Simulation summary

crystal; symmetry; system; method; remark; ionization energy [eV]; experimental value
CdI2; -; substitutional Al impurity at the Cd site in a sheet, 14.3% Al-doped, at an in-plane biaxial strain of +2.25%; DFT-PBE; -; 4.4; -
AgBrGaN (11-20) surface; R3m; 10.0 Å thin film; DFT-HSE06; -; 6.9; -
S2Se2SnZr; Pm; two-dimensional structure, number of layers: 1; HSE03; doubtful; 6.3; -
WO2; P63/mmc; sheet, 3 layers; DFT-PBE; -; 6.2; -
Rb2LiRhCl6; P-3m1; (10-10) surface, 11.9 Å film; PBE0@PBE; -; 6.8; -
alpha-SnSe; Pnma; sheet, 3 layers; DFT-PBE; -; 4.4; SnSe (orthorhombic (GeS-type, Pnma)): ionisation energy 4.92 eV ((100) face, XPS secondary cut-off)
ordered Sc0.5Al0.5N (11-20) surface; R-3m; 4.5 Å thin film; BLYP; -; 3.1; -
ordered Sc0.5Ga0.5N (100) surface; Pmn2_1; 8.3 Å thin film; DFT-PBEsol; -; 4.5; -
In2Al2N3P; Cm; (010) surface, 3.5 Å film; DFT-r2SCAN; -; 5.9; -
Cu2O4S; Fddd; two-dimensional structure, number of layers: 1; r2SCAN+D3(BJ); -; 5.4; -
AlAs3In2 (11-20) surface; P3m1; 8.4 Å thin film; DFT-PBE; -; 5.1; -
Sb2Te3; R-3m; two-dimensional structure, number of layers: 1; DFT-HSE06; -; 5.1; -
alpha-LiFeO2-type InLiO2 (001) surface; -; 9.5 Å thin film; DFT-PBE; -; 5.2; -
HLiO; P4/nmm; two-dimensional structure, 3-layer slab; DFT-PBE; -; 4.9; -
As2Ga3Sb (11-20) surface; P3m1; 8.3 Å thin film; HSEsol; -; 5.3; -
ordered Cd0.2Zn0.8S0.6Te0.4 (11-20) surface; R3m; 8.3 Å thin film; DFT (LDA); -; 5.8; -
AsCdIZn (11-20) surface; R3m; 8.9 Å thin film; DFT-PBE; -; 5.2; -
ferroelectric LiNbO3; R3c; (11-20) surface, 5.1 Å film; DFT-PBEsol; -; 6.4; -
In3PSb2 (010) surface; Imm2; 13.4 Å thin film; HSE06+D3(BJ); -; 4.9; -
LaO6Sc2Y (010) surface; Cm; 5.2 Å thin film; DFT-HSE06; -; 5.2; -
Cd4PbS5 (010) surface; C2/m; 5.8 Å thin film; PBE0@PBE; doubtful; 5.7; -
CdI2-type O2Pt; -; two-dimensional structure, 2-layer slab; revTPSS; -; 7.0; -
ordered Hf0.5Zr0.25Ti0.25S2; C2/m; two-dimensional structure, number of layers: 1; PBE+D3(BJ); -; 6.2; -
AlN (110) surface; F-43m; 9.3 Å thin film; DFT-PBEsol; -; 5.7; AlN (P63mc): ionisation energy 9.5 eV (air-exposed epitaxial film, unchanged after sputter and anneal, synchrotron ARUPS)